DFT results

LDA gives Zn2GeSiN4 (P21, no. 4) (-0.5% biaxial strain in the (001) plane) a V/N of 10.5 Å3/atom.

r2SCAN gives AlTlPAs (R3m, no. 160) a V/N of 25.1 Å3/atom.

PBE predicts that TaTiBa2O6 (P4/mmm, no. 123) has a V/N of 13.6 Å3/atom.

PBEsol predicts that NbHfCN (R3m, no. 160) (+3% biaxial strain in the (0001) plane) has a V/N of 11.7 Å3/atom.

Measurements on ZnLi (Fd-3m) find a volume of 15.14 Å³/atom (diffraction). PBEsol gives ZnLi (P4/mmm, no. 123) (remark: doubtful) a V/N of 14.2 Å3/atom.

optB88-vdW gives GeSiO4 (P-3m1, no. 164) a V/N of 19.6 Å3/atom.

GFN1-xTB (tight binding) predicts that AlB5P6 (Amm2, no. 38) (at 2 GPa) has a V/N of 16.2 Å3/atom.

Measurements on unstrained SnO2 (P42/mnm) find a volume of 11.91 Å³/atom (diffraction). revPBE gives tetragonal rutile tin dioxide (+1.5% uniaxial strain along [001]) a V/N of 13.3 Å3/atom.

In experiments on Tl3Gd (Pm-3m), the volume is 25.79 Å³/atom (diffraction). PBE gives Tl3Gd (Pm-3m, no. 221) a V/N of 27.8 Å3/atom.

In experiments on MnCrO4 (Cmcm) at ambient pressure, the volume is 12.84 Å³/atom (298 K, diffraction). PET-OMat-S (machine-learned potential) predicts that MnCrO4 (Cmmm, no. 65) (at 10 GPa) has a V/N of 9.4 Å3/atom.

When TaC (Fm-3m) is measured, the volume is 11.04 Å³/atom (diffraction). PET-OMat-S (machine-learned potential) gives tantalum carbide (P63/mmc, no. 194) a V/N of 13.2 Å3/atom.

PBE gives Mn2SrBaO6 (P-6m2, no. 187) (+2.4% uniaxial strain along [1-100]) (remark: not the ground state) a V/N of 13.6 Å3/atom.

Measurements on BaHI (P4/nmm) find a volume of 30.56 Å³/atom (diffraction). PBE predicts that BaHI (P4/nmm) has a V/N of 30.2 Å3/atom.

PBE+D3 predicts that HgPbTe2 (P3m1, no. 156) has a V/N of 40.9 Å3/atom.

r2SCAN predicts that NbTeF2 (P4/mmm, no. 123) has a V/N of 22.4 Å3/atom.

SevenNet-0+D3(BJ) (machine-learned potential) gives Si2GeO6 (C222, no. 21) (+2% biaxial strain in the (001) plane) a V/N of 14.9 Å3/atom.